compound; space group; case; functional; remark; result; experiment
As2Te3; -; sheet, +1.5% uniaxial strain along a shortest lattice vector; DFT (r2SCAN); without LO-TO splitting; highest phonon wavenumber at q = 0 (without LO–TO splitting) 210 cm^-1; -
Nb2W5; C2/m; -; DFT (PBEsol); -; "cell length a 9.541 Å; lattice constant b 4.499 Å; c-axis length 5.277 Å; mass per unit volume 16.28 g/cm^3; mean nearest-neighbour distance 2.745 Å; lattice parameter β (conventional cell) 95.84 deg"; -
antifluorite sodium monoxide; -; -; GW (G0W0@PBE); -; calculated energy band gap 3.5 eV; -
trigonal ordered GaTe0.5Se0.25S0.25; P3m1; -; PBE+D3(BJ); -; "mean nearest-neighbour distance 2.501 Å; cell length a 3.896 Å; c-axis length 16.11 Å; average distance from the Ga site to its 4 nearest neighbors 2.529 Å"; -
La2Ir2I; P63/mmc; -; PET-OMat-S (machine-learned potential); -; incompressibility 57 GPa; -
orthorhombic Nb1 Te4 W1; Pmn21; -1.2% (100) biaxial strain; PBE+D3(BJ); -; "cell length a 3.526 Å; lattice constant b 6.387 Å; c-axis length 13.01 Å; mass per unit volume 8.921 g/cm^3; mean nearest-neighbour distance 2.752 Å; shortest bond length from Nb to its first coordination sphere 2.750 Å"; -
rhombohedral ordered Al0.5Ga1.5O3; R3; +1.6% (10-10) biaxial strain; HSE06@PBE; -; calculated direct gap Eg,dir 4.916 eV; Al0.5Ga1.5O3 (alloy, monoclinic beta, C2/m): band gap = 5.15 eV (film, XPS energy loss onset)
trigonal Mo1 Se1 Te1; P-3m1; +2.4% (0001) biaxial strain; rev-vdW-DF2; doubtful; electron effective mass 0.83 m_0; -
monoclinic Bi4 Pb7 Se13; C2/m; -1% uniaxial deformation along [100]; PET-OMAD-S (machine-learned potential); -; "energy relative to the unstrained structure 0.300 meV per atom; axial stress under uniaxial loading (tensile positive) -0.333 GPa"; -
monoclinic O5 Pb2 S1; C2/m; -3% uniaxial deformation along [010]; MACE-MPA-0 (machine-learned potential); -; average volume per atom 17 A^3/atom; unstrained O5 Pb2 S1 (C2/m): volume = 15.61 Å³/atom (diffraction)
B2 W0.5Mo0.5; -; -; DFT (r2SCAN); -; "single-crystal elastic constant C44 128.2 GPa; Poisson's ratio (Voigt–Reuss–Hill average) 0.294; longitudinal sound velocity vl (polycrystalline) 5.802 km s⁻¹; shear sound speed (polycrystalline) 3.135 km s⁻¹; ΘD (elastic) 416.0 K"; -
cubic Ba2 Ga1 O6 Os1; Fm-3m; at the lattice parameters of Sr2OsGaO6; DFT (r2SCAN); -; "mean nearest-neighbour distance 2.117 Å; average distance from the Ba site to its 12 nearest neighbors 2.768 Å"; -